CuGaO2 (space group Pna21), -1.6% biaxial strain in the (010) plane by HSE06 → calculated E_g (direct) 1.110 eV, strain energy 2.154 meV atom⁻¹, mean biaxial stress (tension positive) -1.957 GPa; vs expt.: unstrained CuGaO2 (Pna21): band gap 1.47 eV (powder, diffuse reflectance absorption edge)